Calculated properties

Formula  Symmetry  Theory  Remark  Rigidity modulus μ of the isotropic aggregate [GPa]  Aggregate Young's modulus [GPa]  Poisson's ratio of a randomly oriented polycrystal  C11 [GPa]  C12 [GPa]  C13 [GPa]  lab value
α-strontium phosphate  -  B3LYP  -  36.9  96.7  0.309  136  64.3  46.9  -
cesium silver bismuth chloride double perovskite  Fm-3m, no. 225  HSE06  -  8.39  22.5  0.344  36.5  18.0  18.0  C11 42.8 GPa (single crystal, 293 K, Brillouin light scattering), C12 21.2 GPa (single crystal, 293 K, Brillouin light scattering)
NaCl-type terbium nitride  -  optB88-vdW  -  125  300  0.200  347  76.9  76.9  -
fcc gold  -  r2SCAN+D3  -  21.7  62.2  0.438  182  158  158  shear modulus 28.5 GPa (polycrystal, hard drawn), Young's modulus 79 GPa (fcc), Poisson's ratio 0.42 (fcc), C11 186 GPa (fcc, single crystal, 298 K), C12 163.1 GPa (single crystal, 300 K, adiabatic)
NdB6 (neodymium hexaboride)  Pm-3m, no. 221  RPBE  -  104  258  0.243  444  29.5  29.5  C11 469 GPa (single crystal, 200 K, ultrasonic), C12 73 GPa (single crystal, 200 K, ultrasonic)
hcp Re  P63/mmc  HSE06  -  193  500  0.294  708  281  228  shear modulus 178 GPa (hexagonal), Young's modulus 469 GPa (hcp), Poisson's ratio 0.296 (hcp), C11 618.2 GPa (hexagonal, single crystal, 298 K), C12 270 GPa (single crystal, 298 K), C13 207.8 GPa (hexagonal, single crystal, 298 K)
tongbaite (chrome carbide)  -  RPBE  -  164  417  0.272  463  207  218  shear modulus 182 GPa (polycrystal, ultrasonic interferometry), Young's modulus 386 GPa (ceramic, 298 K, self-bonded sintered compact), Poisson's ratio 0.22 (orthorhombic)
gamma-copper(I) iodide  F-43m, no. 216  BLYP  -  14.1  36.5  0.299  41.4  24.7  24.7  C11 45.1 GPa (sphalerite), C12 30.7 GPa (sphalerite)
α-BiB3O6  C2  AM05  it relaxed far from the starting structure  24.6  62.9  0.279  163  66.3  60.1  -
strontiofluorite (strontium fluoride)  -  vdW-DF-cx  -  34.5  88.9  0.289  122  44.1  44.1  shear modulus 34.6 GPa (fluorite, 300 K, Hill average of single-crystal constants, ultrasonic pulse), Young's modulus 88 GPa (298 K), Poisson's ratio 0.29 (cubic, 293 K, polycrystal average from single-crystal data), C11 124 GPa, C12 43 GPa (single crystal)
gahnite (zinc aluminate)  -  PBEsol  -  104  265  0.281  291  158  158  shear modulus 95.1 GPa (gahnite, Voigt-Reuss-Hill average, Brillouin scattering), Young's modulus 230 GPa (ceramic), C11 295 GPa (spinel, single crystal, 298 K, Brillouin scattering), C12 163 GPa (spinel, single crystal, 298 K, Brillouin scattering)
Ti2GeC MAX phase  -  SCAN  -  117  286  0.220  313  84.5  106  -
B2 ruthenium aluminide  -  SCAN  -  125  319  0.274  378  164  164  shear modulus 106 GPa (polycrystal, experimental column of Table 8), Young's modulus 271 GPa (polycrystal, experimental column of Table 8), Poisson's ratio 0.28 (polycrystal, experimental column of Table 8)
ZrGeO4  I41/a  r2SCANh  -  102  267  0.311  435  185  144  -
LiIn  Fd-3m  rev-vdW-DF2  -  9.42  25.9  0.375  36.0  33.7  33.7  C11 55.89 GPa (single crystal, 293 K, ultrasonic), C12 41.69 GPa (single crystal, 293 K, ultrasonic)
CaB6 (calcium hexaboride)  Pm-3m, no. 221  revPBE+D3  -  88.4  223  0.260  456  4.5  4.5  Young's modulus 451.11 GPa (293 K)